Calculated properties

According to DFT (PBE), Mn3Co2Si3 (Cmcm) has a formation energy of -0.40 eV/atom.

According to r2SCAN meta-GGA, Ti5SiN8 (#216) has a hole mass (harmonic mean over directions) of 0.682 m_e.

According to WC, VZrCN (#123) (remark: doubtful) has a density of states within about 0.2 eV of the Fermi level of 0.598 states/eV per atom and a mean Fermi velocity of 4.235 10⁵ m/s.

At the PBE0@PBE level, GeSiO4 (I-4) shows a calculated smallest direct gap of 7.636 eV.

According to DFT (PBE), VO2 (#141) has a density of 4.163 g/cm³, a mean distance to the nearest neighbour of 1.925 Å, a lattice constant a of 3.769 Å, a lattice constant c of 9.315 Å and a shortest distance from V to another atom of 1.925 Å. As measured, VO2 (monoclinic, P21/c) has a density of 4.65 g/cm³ (X-ray density).

At the DFT (PBEsol) level, NbTaCN (#156) (-2.4% equibiaxial strain in (10-10)) shows a lowest optical phonon at the zone centre (negative if imaginary) of 97.52 cm⁻¹.

According to DFT-LDA, SnCo (#221) has an elastic constant C12 of 142.3 GPa, an elastic constant C44 of 31.92 GPa, a largest spin moment on one atom of 0.445 μB, a Poisson's ratio (Hill average) of 0.421, a longitudinal speed of sound in a polycrystal of 4.334 km/s and a transverse speed of sound in a polycrystal of 1.600 km/s.

At the HSE06 hybrid DFT level, tsumoite (BiTe) (cell parameters taken from SbTe) (remark: doubtful: the gap is so narrow that the bands may be crossed or inverted) shows a calculated band gap of 0.07 eV.

According to PBE+U, CaMnCO5 (Cm) has a volume of 13.6 Å³/atom.

At the DFT (PBE) level, Ga3Fe (#136) (-1.5% equibiaxial strain in (001)) shows a mean electron effective mass of 0.92 m_e.

At the r2SCAN meta-GGA level, NiCoFe (#107) shows a net magnetic moment of 1.79 μB/atom. Experiment gives Fe0.333Co0.333Ni0.333 (alloy, Fm-3m) a saturation moment per atom of 1.702 μB (5 K, SQUID magnetometry).

At the PET-MAD-S 1.6 (machine-learned potential) level, ZrHf2Y (#187) shows a bulk modulus of 71 GPa.

According to DFT (PBEsol), Mn3AuZn2 (Cmmm) (+0.8% uniaxial strain along [001]) has a volume of 13.8 Å³/atom.

At the r2SCAN meta-GGA level, SrCaO2 (#123) shows a calculated smallest direct gap of 1.488 eV.

According to PET-OMAD-S (machine-learned potential), NbTaO5 (#11) (+1.5% equibiaxial strain in (001)) has a volume of 14.0 Å³/atom.

At the DFT (PBE) level, AlGa2As3 (#44) (+1.6% equibiaxial strain in (001)) shows a calculated smallest direct gap of 0.653 eV.

At the r2SCAN meta-GGA level, Hf3TiN4 (Pm-3m) (+1.5% biaxial strain in the (001) plane) shows a density of 11.70 g/cm³, a mean distance to the nearest neighbour of 2.214 Å, a shortest distance from Hf to its first shell of neighbours of 2.214 Å, a longest distance from Hf to its first shell of neighbours of 2.263 Å and a strain normal to the (001) plane of -0.721 %.

According to r²SCAN+D3(BJ), VMo3S8 (#44) has a longest distance from V to its first shell of neighbours of 2.359 Å.

According to r2SCAN meta-GGA, SnGeO4 (#65) has a hole mass (harmonic mean over directions) of 1.372 m_e.

At the DFT (PBEsol) level, TaMoCo6 (P-6m2) shows a lattice constant a of 5.078 Å, a lattice constant c of 4.069 Å, a density of 11.52 g/cm³ and a mean distance to the nearest neighbour of 2.460 Å.

At the RPBE level, Al4Ni2NbTa (#8) (under 10 GPa) shows a volume of 14.1 Å³/atom.

According to PBE+D3, Ag2Na2SeTe (#99) has an elastic constant C33 of 61.53 GPa, an elastic constant C44 of 16.32 GPa, a Poisson's ratio (Hill average) of 0.309, a longitudinal speed of sound in a polycrystal of 3.308 km/s, a transverse speed of sound in a polycrystal of 1.739 km/s and an elastic Debye temperature of 202.4 K.

At the PBEsol+U level, InCu2ScO4 (#12) (+2% equibiaxial strain in (010)) shows an energy relative to the unstrained cell of 9.222 meV/atom and a mean in-plane stress, positive in tension of 5.448 GPa.

At the MACE-MPA-0 (machine-learned potential) level, Bi2SrO6 (#162) ([0001] axis strained uniaxially by +1.5%) shows an energy relative to the unstrained cell of 0.693 meV/atom and a uniaxial stress, positive in tension of 0.891 GPa.

At the PBE+D3(BJ) level, MoW2SnS8 (#156) shows a volume of 18.4 Å³/atom.

At the MACE-MPA-0 (machine-learned potential) level, NiPt7 (#10) (remark: without LO-TO splitting) shows a highest zone-center phonon frequency of 203 cm-1.

At the PET-OMat-S (machine-learned potential) level, LiZrTa (P63/mmc) shows a formation energy of 0.31 eV/atom.

According to PET-MAD-S 1.6 (machine-learned potential), Cd2BaSb2 (#164) has an elastic constant C44 of 14.85 GPa, a Poisson's ratio (Hill average) of 0.287, a longitudinal speed of sound in a polycrystal of 3.262 km/s, a transverse speed of sound in a polycrystal of 1.784 km/s and an elastic Debye temperature of 185.2 K.

At the PBE+U level, Rh6EuGeSi3 (#187) shows a formation energy of -0.79 eV/atom.

According to DFT (PBEsol), Ti2WHfSi4 (#6) ([010] axis strained uniaxially by +1%) has a volume of 14.9 Å³/atom.

According to rev-vdW-DF2, NbReTe4 (#156) (under 3 GPa) has a density of states within about 0.2 eV of the Fermi level of 0.697 states/eV per atom.

According to DFT (PBEsol), NiCdBi8 (C222) has a density of states within about 0.2 eV of the Fermi level of 0.549 states/eV per atom.